| Formula | Symmetry | Case | Theory | Remark | Work function Φ [eV] | measured |
|---|---|---|---|---|---|---|
| Sn2GeS2Se4 | - | As substituting for Se (site 1 of 4) in a sheet, 8.33% As | PBE+D3(BJ) | doubtful | 4.94 | - |
| ordered Mg<sub>0.25</sub>Cd<sub>0.25</sub>Zn<sub>0.5</sub>O | No. 38 | (010) surface, 11.8 Å film | PBEsol | - | 5.48 | - |
| tantalum tungsten telluride (TaWTe<sub>4</sub>) | - | freestanding sheet | LDA+SOC | - | 5.11 | - |
| 3R-niobium disulfide | No. 160 | freestanding sheet, 1 layer | LDA | - | 6.33 | - |
| monteponite (cadmium oxide) | - | (001) surface, 20.9 Å film | LDA | doubtful | 5.18 | - |
| zirconium | - | (10-10)-cut slab, about 11 Å thick, with Ta for the outermost Zr | PBEsol | - | 4.14 | - |
| rutile vanadium dioxide | - | (100) surface, 4.6 Å film | PBE | - | 5.52 | VO2 (P21/c): work function = 4.81 eV |
| InAlNSb | R3m | (11-20) surface, 5.9 Å film | PBE | doubtful | 4.73 | - |
| IrV intermetallic | - | (110)-cut slab, about 8 Å thick, with Al for the outermost Ir | PBE | - | 4.39 | - |
| TiW intermetallic | No. 65 | (010) surface, 9.0 Å film | WC | - | 4.74 | - |
| TiW<sub>2</sub> intermetallic | No. 12 | (001) surface, 9.0 Å film | LDA | - | 3.52 | - |
| tantalum carbide | - | (11-20)-cut slab, about 8 Å thick, with Nb for the outermost Ta | PBEsol | - | 3.78 | - |
| ordered Hf<sub>0.5</sub>Ti<sub>0.5</sub>Si<sub>2</sub> | No. 22 | (110) surface, 4.2 Å film | optB88-vdW | - | 3.51 | - |
| Co | - | (0001) film, about 10 Å thick, with Pd for the outermost Co | LDA | - | 5.41 | - |
| MnP-type platinum silicide | - | (010) surface, 3.6 Å film | PW91 | - | 4.98 | PtSi (Pnma): work function = 5.4 eV (300 K) |
| PtTe | R-3m | sheet, 1 layer | rev-vdW-DF2 | - | 4.84 | - |
| ordered Sn<sub>0.5</sub>Si<sub>0.5</sub>O<sub>2</sub> | - | (010)-cut slab, about 10 Å thick ({110} on the underlying tetragonal axes), with Se for the outermost O | PBE | - | 5.20 | - |
| NbW intermetallic | No. 65 | (100) surface, 6.4 Å film | PBEsol | - | 3.96 | - |
| Nb<sub>2</sub>W<sub>2</sub>Mo intermetallic | No. 12 | (100) surface, 6.5 Å film | PBE | - | 2.95 | - |
| 2H-tantalum disulfide | - | freestanding sheet, 2 layers | PBE+D3(BJ) | - | 5.96 | TaS2 (P63/mmc): work function = 5.6 eV |
| CuAl2-type Ta2Ni | I4/mcm | (101) surface, 3.8 Å film | PBE | - | 4.23 | - |
| MgHf<sub>2</sub>N<sub>3</sub>I | No. 123 | (110) surface, 11.2 Å film | PBEsol | - | 4.85 | - |
| rhombohedral germanium selenide | - | freestanding sheet, 3 layers | rev-vdW-DF2 | doubtful | 5.32 | GeSe (Pnma): work function = 5.27 eV (photoemission) |
| ZrCuSiAs | No. 129 | (100) surface, 5.5 Å film | WC | - | 4.50 | - |
| zinc antimonide (ZnSb<sub>2</sub>) | No. 205 | (001) surface, 9.8 Å film | optB88-vdW | - | 4.10 | - |
| Ti<sub>2</sub>CN | No. 123 | (110) surface, 8.5 Å film | PBE | - | 3.45 | - |
| Ta2NbC3 | I4/mmm | (110) surface, 8.9 Å film | PBE | - | 3.51 | - |
| LiZrNbCu | Pmm2 | (010) surface, 10.9 Å film | PBE | - | 3.89 | - |
| Co2P | Pnma | (001) surface, 13.1 Å film | PBE | - | 4.86 | - |
| NiAs-type chromium monotelluride | No. 194 | (11-20) surface, 10.1 Å film | r2SCAN | - | 4.21 | - |
| Nb3SnSe5S3 | - | sheet | PBEsol | - | 5.19 | - |
| orthorhombic tungsten ditelluride | - | freestanding sheet, 2 layers | PBE | - | 4.40 | WTe2 (Pmn21): work function = 4.9 eV ((001) face, laser ARPES) |